Q: What does DFT-r2SCAN give for AuLaO2 (#166)?
A: The theoretical density is 7.889 g cm⁻³, the average nearest-neighbour interatomic distance is 2.114 angstrom, the lattice constant a is 3.875 angstrom, the unit cell dimension c is 17.86 angstrom and the mean La-site bond distance (CN = 6) is 2.439 angstrom.

Task: estimate the SevenNet-0+D3(BJ) (machine-learned potential) result for Cd2HgBe2Se5 (#160).
Answer: Hill shear modulus 13.94 GPa, E_Hill 38.75 GPa, elastic modulus C11 75.62 GPa, elastic modulus C12 47.28 GPa, elastic modulus C13 44.18 GPa and elastic modulus C33 112.8 GPa

Task: estimate the r²SCAN+rVV10 result for In4N2PAs (#82) (+3% biaxial strain in the (001) plane, other dimensions held).
Answer: E_strained − E_unstrained 21.43 meV per atom and average in-plane stress (tensile positive) 5.393 GPa

Task: estimate the DFT (LDA) result for LaAgGa2 (#166).
Answer: electronic DOS in a window of about ±0.2 eV centered on the Fermi energy 0.476 states/eV per atom and avg. Fermi velocity vF 5.466 10⁵ m/s

Task: estimate the DFT-HSE06 result for LiFeF4 (#65).
Answer: lattice constant a 6.396 angstrom, unit-cell parameter b 6.796 angstrom, unit cell dimension c 3.060 angstrom, theoretical density 3.465 g cm⁻³ and average nearest-neighbour interatomic distance 1.936 angstrom

Task: estimate the MACE-MPA-0 (machine-learned potential) result for Zn2SbTe (#187).
Answer: lowest optical-branch frequency at the BZ center (negative for an imaginary mode) 61.00 1/cm

Task: estimate the DFT-r2SCAN result for Nb2W5 (#166) (+0.5% biaxial strain in the (0001) plane).
Answer: lattice constant a 4.548 angstrom, unit cell dimension c 19.34 angstrom, theoretical density 15.89 g cm⁻³, average nearest-neighbour interatomic distance 2.734 angstrom, d_min(Nb–first shell) 2.780 angstrom and d_max from Nb to its first coordination shell 2.809 angstrom

Task: estimate the HSE06+D3(BJ) result for HfTiSe2Te2 (#164) (+0.5% uniaxial strain along [11-20]).
Answer: computed bandgap energy 0.00 eV

Task: estimate the DFT-PBEsol result for YCoAl2 (Cmcm) (+1.5% uniaxial strain along [100], other dimensions held).
Answer: electronic DOS in a window of about ±0.2 eV centered on the Fermi energy 0.768 states/eV per atom, E_strained − E_unstrained 2.021 meV per atom and applied uniaxial stress (σ > 0 for tension) 2.491 GPa

Task: estimate the DFT (LDA) result for InVO4-III.
Answer: formation enthalpy -2.34 eV/atom

Task: estimate the r²SCAN0 result for Zn5Se3STe (#8) (-1% biaxial strain in the (001) plane).
Answer: computed minimum vertical band gap 2.932 eV

In experiments on unstrained SnO2 (P42/mnm), the volume is 11.91 Å³/atom (diffraction).
Task: estimate the mBEEF result for rutile SnO2 (#136) (+1.2% uniaxial strain along [001]).
Answer: atomic volume 12.2 A^3/atom